Calculated properties

Pd6AgBi (P4/mmm) by r²SCAN => volume 16.3 Å³/atom
chalcopyrite AlAgSe₂, Zr-for-Ag substitution (ZrAg), 1/10 substitution by B1WC (remark: doubtful: the moment doesn't fit the electron count, so bands are partly filled on this k-mesh) => computed widest gap near the Fermi level 1.718 eV, computed gap between filled and empty levels 0.000 eV, net spin moment of the cell 2.75 μB, largest spin moment on one atom 1.292 μB [experiment: undoped AlAgSe2 (I-42d): band gap 2.5 eV]
Pb2SnS3 (Pmmn), (010) surface, 6.2 Å film by HISS => electron affinity 3.40 eV
Ga₆P₂As₃Sb (Pm), Pb-for-Ga substitution (PbGa) (next to 1 As and 3 P), 1/12 substitution by SCAN (remark: doubtful: it includes the strain energy of another functional's geometry) => substitution energy 1.68 eV
ordered Ta₃W₀.₅Mo₀.₅(100) surface (I4/mmm), 4.6-Å-thick slab by HSE06 (remark: doubtful: it includes the strain energy of another functional's geometry) => surface energy 2.88 J/m2
Sc₆YN₇ (Immm), neutral Sc vacancy (VSc) (site 2 of 3), calculated in a cell of 28 atoms by r²SCAN => computed widest gap near the Fermi level 1.001 eV, computed gap between filled and empty levels 0.000 eV
ordered W₀.₁Mo₀.₉(101) surface (P4/mmm), 9.2-Å-thick slab by r²SCAN (remark: doubtful) => density of states within about 0.2 eV of the Fermi level 0.767 states/eV per atom
TiBr₂, sheet by TASK => ionization potential 4.34 eV
half-Heusler RhMnSb(110) surface, 10.6-Å-thick slab by WC => density of states within about 0.2 eV of the Fermi level 0.646 states/eV per atom, spin polarisation near the Fermi level 4.99 %, largest spin moment on one atom 3.830 μB
Ga₄In₂P₅As (P3m1) by LDA => formation energy -0.31 eV/atom
Mn2NiPd9Ga2 (Cmmm), middle pair by MACE-MPA-0 (machine-learned potential) => interaction energy of the pair (negative for attraction) -0.067 eV
Sc3MnAl3Si2 (P-62m) by HSE06 (remark: not the ground state) => computed band gap 0.00 eV
MnB₄(010) surface (Pnnm), 16.0-Å-thick slab by HSE06 (remark: doubtful) => spin polarisation near the Fermi level 5.72 %
Ga₃As₂Sb(110) surface (Cmc2₁), 4.0-Å-thick slab by PBEsol => electron affinity 3.72 eV
Al₆PtSr (P4/mmm), Cu-for-Pt substitution (CuPt), 1/4 substitution by HSE06 => density of states within about 0.4 eV of the Fermi level 0.237 states/eV per atom
CrN (I4/m), Co-for-Cr substitution (CoCr), 1/12 substitution by r²SCAN => density of states within about 0.4 eV of the Fermi level 0.653 states/eV per atom
AuPdCs₂O₄(010) surface (Amm2), 5.2-Å-thick slab by PBEsol => surface energy 0.13 J/m2
Hg₂CdSe₂Te(100) surface (Cmc2₁), 6.6-Å-thick slab by HISS => computed band gap 2.49 eV
PtTe2 (P63mc), sheet, 1 layer by rev-vdW-DF2 (remark: doubtful: it includes the strain energy of another functional's geometry) => formation energy -0.17 eV/atom
CuLaBaS₃ (P2₁/m) by HSE06 => computed band gap 1.77 eV
YSi3 (I4/mmm), In substituting for Si (site 2 of 2), 1 in 24 by HSE06 => density of states within about 0.4 eV of the Fermi level 0.301 states/eV per atom
AlInSc₄N₆ (P2/m), neutral O interstitial (Oᵢ), calculated in a cell of 24 atoms by r²SCAN => largest shift of a host atom 0.549 Å
RuRb₂Cl₅Br(100) surface (I4mm), 7.0-Å-thick slab by HSE06 => electron affinity 5.30 eV
SnZrHf(001) surface (P4/nmm), 7.9-Å-thick slab by HSE03 => computed band gap 0.00 eV
ordered In₀.₂Ga₀.₈P₀.₂As₀.₈ (R3m) by LDA (remark: doubtful: it includes the strain energy of another functional's geometry) => formation energy -0.29 eV/atom
Fe (Fm3̄m) by PBEsol (remark: doubtful) => lattice constant a 3.403 Å, density 9.415 g/cm³, mean distance to the nearest neighbour 2.406 Å, shortest distance between two atoms 2.406 Å [experiment: Fe (Fm-3m): a = 3.577 Å (nanostructure); Fe (Im-3m): density 7870 kg/m³ (at STP)]
GaMnMg₁₄ (P6̄m2), neutral Ga antisite on the Mg site (GaMg) (next to 1 Ga, 10 Mg and 1 Mn), 48-atom cell, μ_i = μ_i(pure element) by r²SCAN => formation energy -0.15 eV
AuPtCa₂N (P4/mmm), S-for-N substitution (SN), 1/8 substitution by r²SCAN => density of states within about 0.4 eV of the Fermi level 0.389 states/eV per atom
CdCu₂GeS₃Te(010) surface (Cm), 15.8-Å-thick slab by HSE06 => surface energy 0.38 J/m2
ZrTi2PdO (I4/mcm), neutral Zr-on-Ti antisite, 30-atom cell, from the pure elements by HSE06 (remark: doubtful: it includes the strain energy of another functional's geometry) => formation energy 0.31 eV
ordered Sc₀.₆₂₅Al₀.₃₇₅N (P4mm), neutral N vacancy (VN) (site 5 of 6), calculated in a cell of 32 atoms by r²SCAN => mean outward shift of the defect site's first shell of neighbours 0.050 Å, largest shift of a host atom 0.081 Å
ordered Cd₀.₂Hg₀.₈Se₀.₆S₀.₂Te₀.₂ (C222₁) by PET-OMat-S (machine-learned potential) => formation energy -0.25 eV/atom